[DFT-HSE06] K2AgCoH6 (potassium silver cobalt hydride) in P-3m1: calculated largest energy gap near the Fermi level = 3.329 eV, calculated energy gap between occupied and unoccupied states = 3.329 eV
[DFT-HSE06] Pb3O4 (lead oxide) in Pbam, point defect Ta_{Pb} (site 1 of 2), 1 in 12 (remark: doubtful: the run may have ended in a false, metastable or unconverged electronic or spin state): calculated largest energy gap near the Fermi level = 0.509 eV, calculated energy gap between occupied and unoccupied states = 0.000 eV, net magnetic moment of the simulation cell (spin only) = 0.000 μ_B, maximum local spin moment = 0.000 μ_B; vs expt.: undoped Pb3O4 (red lead, P42/mbc): band gap = 2.25 eV
[mTASK] Li5HF4 in R-3m: calculated largest energy gap near the Fermi level = 10.13 eV, calculated energy gap between occupied and unoccupied states = 10.13 eV
[rVV10] TiS3 (titanium sulfide) in P2_1/m, point defect Ga_{Ti}, 1 in 8: calculated largest energy gap near the Fermi level = 0.256 eV, calculated energy gap between occupied and unoccupied states = 0.000 eV; vs expt.: undoped TiS3 (P21/m): band gap = 0.9 eV (77 K, photocurrent spectroscopy)
[DFT-HSE06] Ge, point defect Rh_{Ge}, 1 in 32: calculated largest energy gap near the Fermi level = 0.435 eV, calculated energy gap between occupied and unoccupied states = 0.000 eV
[r2SCAN+D3(BJ)-ATM] ordered Sr0.5Ca0.5CuAs in P-3m1, neutral point defect Va_{Cu}, 24-atom cell: calculated largest energy gap near the Fermi level = 0.227 eV, calculated energy gap between occupied and unoccupied states = 0.000 eV
[DFT-HSE06] HgGe2S2 in R-3m, P substituting for S, 1 in 14: calculated largest energy gap near the Fermi level = 0.374 eV, calculated energy gap between occupied and unoccupied states = 0.000 eV
[DFT-HSE06] In2Ga4P5Sb in Cm, neutral point defect Va_{Ga} (site 2 of 4), 36-atom cell (remark: doubtful: a missing or small moment may come from starting with too little spin, or none): calculated largest energy gap near the Fermi level = 1.309 eV